Cd₃Zn₂STe₄ (space group Cm), under an applied pressure of 2 GPa / DFT-HSE06 / lattice parameter along the a axis: 14.46 Å / b: 4.360 Å / c: 10.68 Å / volumetric mass density: 5.719 g/cm^3 / mean nearest-neighbour distance: 2.583 Å / shortest Te–neighbor distance in the first coordination shell: 2.626 Å
cesium oxide (space group R-3m), using the Rb₂O cell parameters / DFT-HSE06 / theoretical Eg: 2.30 eV [observed: Cs2O (phase not stated): band gap 2.0 eV (film, n-doped surface layer)]
ZrRhPdPt (space group Pmmm) / PET-OMat-S (machine-learned potential) / volume per atom: 16.1 Å3/atom
sodium aluminum tantalum oxide (NaAl₂TaO₆) (space group R-3) / DFT-PBEsol (remark: doubtful) / hole effective mass mh* harmonically averaged over directions: 2.396 m₀
ScAgAlSn intermetallic (space group Pmmm) / DFT (LDA) / mean density of states in a window of roughly ±0.2 eV centred on EF: 0.325 states/eV per atom / average band velocity magnitude at EF: 7.316 10⁵ m/s / arithmetic mean of the Voigt and Reuss shear moduli: 49.17 GPa / Hill-averaged Young's modulus: 126.1 GPa / νH: 0.283 / longitudinal wave velocity of the polycrystalline aggregate: 4.902 km/s
MnBeZn2S4 (space group I-42m) / optB86b-vdW / magnetic moment per atom: 0.62 μB/atom
La5InSe4 (space group I4/m), +1% uniaxial strain along [110] / DFT-r2SCAN / c: 6.190 Å / volumetric mass density: 6.210 g/cm^3 / mean nearest-neighbour distance: 3.082 Å / shortest La–neighbor distance in the first coordination shell: 3.073 Å / maximum distance from La to its first-shell neighbors: 3.177 Å / average Poisson strain: -0.274 %
LiICl₂ (space group P6₃/mmc) / MACE-MPA-0 (machine-learned potential) / arithmetic mean of the Voigt and Reuss shear moduli: 9.97 GPa / Hill-averaged Young's modulus: 26.44 GPa / elastic stiffness c11: 24.50 GPa / elastic stiffness c12: 16.26 GPa / elastic stiffness c13: 12.40 GPa / elastic stiffness c33: 146.1 GPa
RuRhPtAl (space group F-43m) / WC / mean density of states in a window of roughly ±0.2 eV centred on EF: 1.431 states/eV per atom / average band velocity magnitude at EF: 2.129 10⁵ m/s
Nb₂V₂Si₄As₃P (space group I4mm) / DFT-r2SCAN / elastic stiffness c33: 350.4 GPa / elastic stiffness c44: 74.77 GPa / νH: 0.233 / longitudinal wave velocity of the polycrystalline aggregate: 7.067 km/s / transverse wave speed cT in a polycrystalline solid: 4.170 km/s / elastic Debye temperature θD: 557.9 K
D022 VPt₃ (space group I4/mmm), nonmagnetic calculation / DFT (LDA) / mean density of states in a window of roughly ±0.4 eV centred on EF: 0.975 states/eV per atom
strontium copper oxychloride (space group I4/mmm), under uniaxial strain of +2% in the [110] direction / DFT (LDA) / volume per atom: 16.5 Å3/atom [observed: unstrained Sr2CuO2Cl2 (I4/mmm): volume 17.63 Å³/atom (diffraction)]
CoPt₃ intermetallic (space group P4/mmm) / DFT-PBEsol / ΔEf: -0.06 eV/atom
copper gallium aluminum selenide (Cu₂GaAlSe₄) (space group Aem2) / DFT-HSE06 (remark: doubtful: it includes the strain energy of another functional's geometry) / relative energy E_rel (reference: I-42m ordering): 29.46 meV/atom
hexagonal close-packed rhodium / DFT-r2SCAN (remark: doubtful) / volumetric mass density: 12.37 g/cm^3 / mean nearest-neighbour distance: 2.680 Å [observed: Rh (Fm-3m): density 12.41 g/cm³ (wrought metal)]
GaBrI₂ (space group P-1), under an applied pressure of 4 GPa / evGW@r2SCAN / theoretical smallest direct gap: 3.936 eV